Simulation summary

Within PBEsol, tetragonal As₄MgSn₂Zn [I4̄] (+2% biaxial strain in the (100) plane) is found to have a lowest optical phonon at the zone centre (negative if imaginary) of 57.70 cm⁻¹.

Y3BiO2S4 [Cm] was studied in r2SCAN, where its density equals 5.295 g/cm³, its mean distance to the nearest neighbour equals 2.458 Å, its lattice constant a equals 12.51 Å, its lattice constant b equals 5.614 Å, its lattice constant c equals 6.675 Å and its β of the conventional cell equals 121.7 °.

Within PBE0, CsRbCaH4 [I4mm] (+1.5% shear strain between [100] and [001]) is found to have a calculated smallest direct gap of 4.954 eV.

Within PBEsol, Hf3ON [R3m] is found to have a lowest optical phonon at the zone centre (negative if imaginary) of 80.94 cm⁻¹.

hexagonal Hf₂N₂S [P6₃/mmc] was studied in PET-OMAD-S (machine-learned potential), where its shear modulus (Hill average) equals 75.95 GPa, its Young's modulus (Hill average) equals 199.1 GPa, its elastic constant C11 equals 295.1 GPa, its elastic constant C12 equals 164.8 GPa, its elastic constant C13 equals 99.55 GPa and its elastic constant C33 equals 270.2 GPa.

Within HSEsol, orthorhombic IrMoRhV [Pmmm] (remark: without LO-TO splitting) is found to have a top optical phonon of 243 cm-1.

monoclinic F₇Li₃Si [Cm] was studied in HSE06, where its calculated smallest direct gap equals 9.496 eV.

Within r2SCAN, Rb2GeF4Br2 [I4/mmm] (+0.75% biaxial strain in the (100) plane) is found to have a volume of 25 Å³/atom.

As measured, Gd2In (P63/mmc) has a volume of 28.57 Å³/atom (diffraction). Within r2SCAN, hexagonal Gd₂In [P6₃/mmc] is found to have a volume of 29 Å³/atom.

Within r2SCAN, rhombohedral Cd₃Mg₂S₃Se₂ [R3m] (+1.5% biaxial strain in the (0001) plane) is found to have an energy relative to the unstrained cell of 3.381 meV/atom and a mean in-plane stress, positive in tension of 1.390 GPa.

Within PET-OMat-S (machine-learned potential), orthorhombic Cs₂FI₃V [Immm] (+3% uniaxial strain along [010], other dimensions held) is found to have an energy relative to the unstrained cell of 3.545 meV/atom and a uniaxial stress, positive in tension of 0.928 GPa.

Within r2SCAN, tetragonal LaSn₂Y [P4/mmm] is found to have a density of states within about 0.2 eV of the Fermi level of 0.844 states/eV per atom, a Drude plasma energy (mean over directions) of 3.281 eV, a Drude plasma energy (in the basal plane) of 3.017 eV, a Drude plasma energy (along c) of 3.752 eV, a resistivity times mean free path, ρλ (mean over directions) of 19.03 10⁻¹⁶ Ω m² and a resistivity times mean free path, ρλ (in the basal plane) of 23.24 10⁻¹⁶ Ω m².

trigonal Se₆Sn₂Zr [P3̄m1] was studied in rev-vdW-DF2, where its volume equals 27 Å³/atom.

tetragonal Ca₄IrLa₄Ru [I4/mmm] (+0.5% biaxial strain in the (001) plane) was studied in r2SCAN, where its density of states within about 0.2 eV of the Fermi level equals 0.791 states/eV per atom, its energy relative to the unstrained cell equals 0.470 meV/atom and its mean in-plane stress, positive in tension equals 0.418 GPa.

triclinic BaPb₃SSe₅Sr₂ [P1] was studied in r2SCAN, where its energy of formation equals -1.5 eV/atom.

Within r2SCAN, BaScLiSSe2 [Cmcm] (+1% biaxial strain in the (100) plane) is found to have an energy relative to the unstrained cell of 1.569 meV/atom and a mean in-plane stress, positive in tension of 1.055 GPa.

Experimentally, Si (Cmcm) has a band gap of 1.29 eV (powder, optical absorption edge). open-framework Si (Si24) [Cmcm] was studied in N12-SX, where its calculated band gap equals 1.1 eV.

YGa2AlN4 [Pm] was studied in PBEsol, where its lowest optical phonon at the zone centre (negative if imaginary) equals 117.4 cm⁻¹, its mean electronic relative permittivity equals 6.260 and its long-wavelength refractive index (mean over directions) equals 2.502.

hexagonal BaRh₃Sn₂ [P6/mmm] was studied in PBEsol, where its bulk modulus equals 118 GPa.

orthorhombic AlGaPSb [P222₁] was studied in PBEsol+D3(BJ)+SOC, where its energy of formation equals -0.2 eV/atom.

In experiments on CoSi2 (Fm-3m), the formation enthalpy is -0.356 eV/atom (298 K). Within PBEsol, fluorite-type CoSi₂ [Fm3̄m] is found to have an energy of formation of -0.6 eV/atom.

When CaO4W (scheelite, I41/a) is measured, the density is 6.116 g/cm³. Within r2SCAN, monoclinic CaO₄W [P2/c] is found to have a lattice constant a of 5.161 Å, a lattice constant b of 5.716 Å, a lattice constant c of 5.188 Å, a density of 6.265 g/cm³, a mean distance to the nearest neighbour of 1.907 Å and a β of the conventional cell of 94.24 °.

Within HSE06, orthorhombic AuZnZr₂ [Cmmm] is found to have a volume of 19 Å³/atom.

Within LDA, tetragonal Co₂IrZn [P4/mmm] is found to have a calculated band gap of 0.0 eV.

tetragonal Co₂Ge₂Zr [I4/mmm] was studied in HSE06 (remark: without LO-TO splitting), where its top optical phonon equals 346 cm-1.

monoclinic Ag₂As₂Cs₃K [Pm] was studied in PBEsol (remark: doubtful), where its static permittivity equals 13.

rhombohedral Pb₃S₅Zn₂ [R3̄m] was studied in rMS-RPBEl (remark: doubtful: it includes the strain energy of another functional's geometry), where its energy of formation equals -0.3 eV/atom.

Within MACE-MPA-0 (machine-learned potential), tetragonal Ag₂CaS₄Ti [I4̄] (remark: without LO-TO splitting) is found to have a top optical phonon of 381 cm-1.

Within PBEsol, monoclinic Bi₂NaRbS₄ [C2] is found to have a transverse speed of sound in a polycrystal of 1.419 km/s and an elastic Debye temperature of 155.3 K.

α-P₂Zn (+2% biaxial strain in the (001) plane) was studied in PBEsol, where its lowest optical phonon at the zone centre (negative if imaginary) equals 58.00 cm⁻¹.

orthorhombic PtTa [Pmma] was studied in EAM (force field) (remark: doubtful: it relaxed to a cell whose proportions differ from the given one's by over 8%), where its volume equals 17 Å³/atom.

Within r²SCAN+rVV10, K2GaYO4 [P2/m] is found to have an energy of formation of -2.4 eV/atom.